crystal	space group	system	functional	remark	computed lowest direct bandgap [eV]	experimental value
orthorhombic ordered Sn₀.₁₂₅Si₀.₈₇₅	Amm2	-	PBEsol0	-	1.597	-
MgTiO3	P4mm	-	mBJ	-	4.290	MgTiO3 (geikielite, R-3): band gap 3.7 eV
monoclinic Ag₃In₂CoO₆	C2/m	-	HSE03	-	2.141	-
Ga4Al2P3As3	Cm	+3% uniaxial strain along [010], other dimensions held	HSE06@PBE	-	1.399	-
SrPbHf2O6	P4/mmm	on the lattice of SrPbTi2O6	LDA	-	3.635	-
cubic ordered Mg₀.₇₅Zn₀.₂₅O	Pm3̄m	+2.4% uniaxial strain along [111]	HSE06@PBE	-	4.941	-
trigonal Al₃AsSb₂	P3m1	-2% biaxial strain in the (10-10) plane	PBE0@PBE	-	1.636	-
MgPbO3	R3c	at 5 GPa	mBJ	-	2.100	-
HfZr2O6	I4/mmm	at 3 GPa	HSE06@PBE	-	5.530	-
cubic AlN	F4̄3m	+2% uniaxial strain along [001], other dimensions held	GW (G0W0@PBE)	-	5.182	AlN (F-43m): smallest direct gap 5.93 eV (film, spectroscopic ellipsometry)
rhombohedral LiBS₂	R3m	-	AM05	-	1.156	-
cubic ordered TlMg₀.₅Zn₀.₅H₃	Fm3̄m	-	HSEsol	doubtful: the step to a band edge, which was taken from another method's bands, may not hold here	1.606	-
GaSe	-	2D sheet, +2.25% biaxial strain in its plane	vdW-DF2	-	0.907	-
WMoSe4	P-6m2	+1% biaxial strain in the (0001) plane	HSE06@PBE	-	1.856	unstrained WMoSe4 (alloy, P63/mmc): smallest direct gap 1.56 eV (optical absorption at room temperature)
rhombohedral ordered LiTa₀.₅Nb₀.₅O₃	R3	+1.5% biaxial strain in the (0001) plane	HSE06@PBE	-	5.431	-
monoclinic ordered Ge₀.₂₅Si₀.₇₅O₂	C2/m	+0.5% biaxial strain in the (001) plane	PBE	-	3.640	-
monoclinic ordered In₀.₆₂₅Ga₀.₁₂₅Al₀.₂₅N	Cm	-3.6% biaxial strain in the (001) plane	LDA	-	0.564	-
rhombohedral AgAu₃O₂	R3̄m	+0.75% biaxial strain in the (0001) plane	HSE06@PBE	-	1.927	-
tetragonal ordered Sc₀.₅In₀.₂₅Al₀.₂₅N	P4/mmm	-	MS2	-	1.233	-
K2BiCPO7	P21/m	+4.5% uniaxial strain along [100], other dimensions held	optB88-vdW	-	3.957	-
tetragonal Sr₂HfSnO₆	P4/m	-	HSE06@PBE	-	5.790	-
trigonal ordered Mg₀.₂₅Zn₀.₇₅O	P3m1	-0.5% biaxial strain in the (0001) plane	HSE06@PBE	-	2.996	Mg0.25Zn0.75O (alloy, P63mc): band gap 3.83 eV (film, optical absorption)
trigonal RbKGeF₆	P3m1	-	HSE06@PBE	-	8.148	-
tetragonal ordered PbS₀.₅Te₀.₅	P4/mmm	-	SCAN	-	0.289	-